First-principles data

- Mg2SnGeO6 (space group R3): rigid-ion Morse (force field) (remark: without LO-TO splitting) highest phonon wavenumber at q = 0 (without LO–TO splitting) 847 cm-1
- Ti-W-Co compound TiWCo4 (space group F-43m): revTPSS density of electronic states g(E) within roughly 0.2 eV on either side of the Fermi level 1.524 states/eV per atom, spin polarization P close to the Fermi level -20.79 %, largest single-site spin moment (m_max) 0.505 μ_B
- CoNiSi (space group P3m1): rSCAN calculated band gap 0.00 eV
- Lu3Sc5Te (lutetium scandium telluride) (space group P-62m): PET-OMat-S (machine-learned potential) formation energy -0.27 eV/atom
- brownmillerite Sr2In2O5 (space group Ima2), +0.8% uniaxial strain along [100]: PBE average electron effective mass 0.28 m_e
- SrTiO3 (space group R3m): PBE mean atomic volume 12.3 Å^3/atom; vs experiment: SrTiO3 (Pm-3m): volume = 11.85 Å³/atom (diffraction)
- Ag3Cu3Sn2 (space group Amm2): PET-OMat-S (machine-learned potential) mean atomic volume 17.2 Å^3/atom
- cubic CsPbCl3 (space group Pm-3m), at 2 GPa: PET-MAD-S 1.6+D3(BJ) (machine-learned potential) isotropic aggregate VP 3.337 km/s, speed of sound (shear waves, polycrystal) 1.608 km/s, Debye temperature from elastic constants 166.8 K; vs experiment: CsPbCl3 (cubic perovskite, Pm-3m) at ambient pressure: longitudinal speed of sound = 2.594 km/s (323 K, isotropic Hill average from single-crystal constants, pulse ultrasonic elastic constants), transverse speed of sound = 1.166 km/s (323 K, isotropic Hill average from single-crystal constants, pulse ultrasonic elastic constants), Debye temperature = 119 K (single crystal, 323 K, from elastic constants, isotropic Hill average from single-crystal elastic constants, ultrasonic pulse)
- NaLaTi2O6 (space group Imm2): r²SCAN calculated Eg (direct) 2.497 eV
- silver sulfide (space group Cmce): r²SCAN volumetric mass density 7.298 g/cm³, average distance from each atom to its closest neighbor 2.578 Å, a-axis length 4.766 Å, b-axis lattice constant 7.306 Å, unit cell dimension c 6.476 Å, mean bond length between the S site and its 8 nearest neighbours 2.717 Å; vs experiment: Ag2S (acanthite/argentite): density = 7.248 g/cm³
- Fe-Ir-Ni compound Fe2IrNi5 (space group I4/mmm), at a pressure of 8 GPa: optB88-vdW density of electronic states g(E) within roughly 0.2 eV on either side of the Fermi level 0.895 states/eV per atom, spin polarization P close to the Fermi level -33.34 %, largest single-site spin moment (m_max) 2.847 μ_B
- MoReS2Te2 (space group Imm2), +2.4% biaxial strain in the (001) plane: r²SCAN (remark: doubtful: the average over energy may be far from the value at the Fermi level itself, and can even change the other way) density of electronic states g(E) within roughly 0.4 eV on either side of the Fermi level 0.413 states/eV per atom
- Au-Ag-Al compound AuAgAl (space group R3m): TPSS density of electronic states g(E) within roughly 0.2 eV on either side of the Fermi level 0.249 states/eV per atom, mean magnitude of the group velocity on the Fermi surface 10.58 10⁵ m/s
- WMoN2 (tungsten molybdenum nitride) (space group P3m1): PBEsol density of electronic states g(E) within roughly 0.2 eV on either side of the Fermi level 0.674 states/eV per atom
- WNi3GeSi3 (space group Pm): MACE-MPA-0 (machine-learned potential) (remark: doubtful: it relaxed to a cell whose proportions differ from the given one's by over 8%) K0 166 GPa
- PdNi3GeSi3 (space group Pm), +1% uniaxial strain parallel to [010]: PET-OMat-S (machine-learned potential) mean atomic volume 13.3 Å^3/atom